Hf4AgAu in P4/mmm by r²SCAN -> imaginary part of the dielectric constant due to interband transitions at 3 eV 20, imaginary part of the dielectric constant due to interband transitions at 5 eV 6.7
Ba2AgAu6Si in R-3m by r²SCAN -> product of resistivity and electron mean free path along the least favourable axis 37.5 ×10⁻¹⁶ Ω m²
Au<sub>5</sub>MgAs in P4/mmm by r²SCAN -> L* value 87, CIELAB a* 1, CIELAB yellow-blue coordinate b* 8, chroma (C*<sub>ab</sub>) 8
MgAgSb in I-4c2 by HSE06 -> calculated bandgap energy 0.30 eV; vs measured: band gap 0.16 eV (estimate from experiment)
Np(PO4)F in Pnma by r²SCAN+U -> net spin moment 0.00 Bohr magnetons per atom
Cu<sub>6</sub>Cs<sub>4</sub>S<sub>5</sub> in P31m by r²SCAN+rVV10 -> average QTAIM atomic volume of Cs 40.5 Å3, average QTAIM atomic volume of Cu 21.5 Å3, average QTAIM atomic volume of S 32.5 Å3
Al<sub>4</sub>Ga<sub>5</sub>Zn<sub>2</sub> in P-1 by r²SCAN -> electric field gradient (EFG) V<sub>zz</sub> at zinc nuclei -0.82 ×10²¹ V/m², electric field gradient asymmetry η at the zinc nucleus 0.57, magnitude of the Zn quadrupole coupling constant 2.43 MHz, highest pure quadrupole resonance frequency of zinc 0.690 MHz
Rb3NaMg2Br8 in P-3m1 by r²SCAN+rVV10 shifted to the HSE06 gap -> long-wavelength index of refraction 1.65, clamped-ion dielectric permittivity ε(∞) 2.73, index of refraction n for 589 nm light 1.68, optical birefringence (λ → ∞) 0.021, Δn at 589 nm 0.021, Abbe number V<sub>d</sub> 37
Ga<sub>2</sub>ZnAg<sub>9</sub> in P4/mmm by r²SCAN -> mean atomic volume 16.8 Å^3/atom
CuRh<sub>4</sub>Ge<sub>2</sub> in R-3m by r²SCAN -> imaginary part of the dielectric constant due to interband transitions at 3 eV 12, imaginary part of the dielectric constant due to interband transitions at 5 eV 8.0
hafnium diphosphide in I4/mcm by r²SCAN -> volume-specific absorption cross-section σ<sub>abs</sub>/V of a small sphere in H₂O (400–700 nm) 6.5 μm²/μm³, volume-specific absorption cross-section σ<sub>abs</sub>/V of a small sphere in H₂O (700–1350 nm) 3.5 μm²/μm³
Zn<sub>2</sub>AgCu in I-4m2 by r²SCAN -> electric field gradient (EFG) V<sub>zz</sub> at copper nuclei -1.80 ×10²¹ V/m², electric field gradient asymmetry η at the copper nucleus 0.00, magnitude of the Cu quadrupole coupling constant 9.57 MHz, highest pure quadrupole resonance frequency of copper 4.78 MHz, electric field gradient (EFG) V<sub>zz</sub> at silver nuclei -4.09 ×10²¹ V/m², electric field gradient asymmetry η at the silver nucleus 0.00